Calculated properties

According to HSE, orthorhombic Pb2SnSTeSe (space group Imm2) (remark: without LO-TO splitting) has a maximum zone-center phonon frequency (no LO-TO splitting) of 177 cm^-1.
At the GGA-PBEsol level, InAl4P2Sb3 (space group R3m) (remark: without LO-TO splitting) shows a maximum zone-center phonon frequency (no LO-TO splitting) of 418 cm^-1.
At the LDA level, CuAu-type CuInS2 (remark: without LO-TO splitting) shows a maximum zone-center phonon frequency (no LO-TO splitting) of 316 cm^-1. Experiment gives CuInS2 (I-42d) a highest zone-centre phonon of 328 cm⁻¹ (infrared spectroscopy).
According to r²SCAN, monoclinic RbCl2 (space group C2/m) (remark: without LO-TO splitting) has a maximum zone-center phonon frequency (no LO-TO splitting) of 369 cm^-1.
At the PET-OMAD-S (machine-learned potential) level, Y2NBi (space group P4/nmm) (remark: without LO-TO splitting) shows a maximum zone-center phonon frequency (no LO-TO splitting) of 502 cm^-1.
According to GGA-PBEsol, orthorhombic BeZnSeTe (space group Pmm2) (+3.6% uniaxial strain along [001]) (remark: without LO-TO splitting) has a maximum zone-center phonon frequency (no LO-TO splitting) of 487 cm^-1.
According to GGA-PBEsol, MgCdSTe (space group P3m1) (+0.5% uniaxial strain along [0001]) (remark: without LO-TO splitting) has a maximum zone-center phonon frequency (no LO-TO splitting) of 341 cm^-1.
At the GGA-PBEsol level, rhombohedral ordered Mg0.2Cd0.8S (space group R3m) (remark: without LO-TO splitting) shows a maximum zone-center phonon frequency (no LO-TO splitting) of 364 cm^-1.